Simulation summary

orthorhombic AuSc₃O₆ [Pbca] by r2SCAN meta-GGA => formation energy from the elements -2.84 eV atom⁻¹
SrLa2O4 [Fd-3m] by HSE06 hybrid DFT => computed Eg (direct) 5.16 eV, density 5.23 g cm⁻³, energy relative to competing phases 61 meV/atom
monoclinic SrAl₄O₇ [C2/c], compare: mixture by BEEF-vdW => formation energy calculated with the BEEF-vdW functional -3.106 eV atom⁻¹, BEEF-vdW ensemble spread in E_form 0.368 eV atom⁻¹, ensemble error estimate for the energy with respect to the mixture of competing phases 19 meV/atom, fraction of the ensemble in which it is lower in energy than the mixture of competing phases 77 %
Cr3P [I-4] by r2SCAN meta-GGA => formation energy from the elements -0.26 eV atom⁻¹ [measured: formation enthalpy = -184 kJ/mol (give or take 0.017, at 298 K, from vapour pressures by Knudsen effusion)]
CaAgAsO4 [Cmcm] by r2SCAN meta-GGA => G-modulus 38 GPa, modulus of elasticity in tension 101 GPa
trigonal Mn₂TiO₆ [P3̄1m], plane: (0 0 1), along: 1 0 0 by r2SCAN meta-GGA => theoretical shear strength 30.0 GPa, critical shear strain γc at peak stress 30 %
hexagonal MnRuAs [P6̄2m] by PBEsol+DMFT at 600 K with a fixed double counting => proportion of states on the magnetic ions at the poorer edge of the DMFT band gap, defined as 0 if the gap is absent or set by a broad band 0.00 %, mean persistent Mn moment (DMFT) 3.58 Bohr magnetons
orthorhombic HfZrC (001) [Imma] by r2SCAN meta-GGA => γ_surf 1.94 J/m2
cubic InAs [F4̄3m] by r2SCAN+rVV10 => G-modulus 29 GPa, modulus of elasticity in tension 74 GPa [measured: shear modulus = 28 GPa, Young's modulus = 74 GPa]
tetragonal Ra₄Nb₄O₁₁ [P4/mmm] by r2SCAN meta-GGA => density 8.43 g cm⁻³, energy relative to competing phases 91 meV/atom, cohesion energy 6.13 eV atom⁻¹, total density of states (TDOS) at EF 0.24 per eV per atom
cubic LiIr₂Si (110) [Fm3̄m] by r2SCAN meta-GGA => γ_surf 2.25 J/m2
gamma-CuMoO₄ by r2SCAN+U => V/N 12.8 Å3/atom [measured: volume = 12.68 Å³/atom (diffraction)]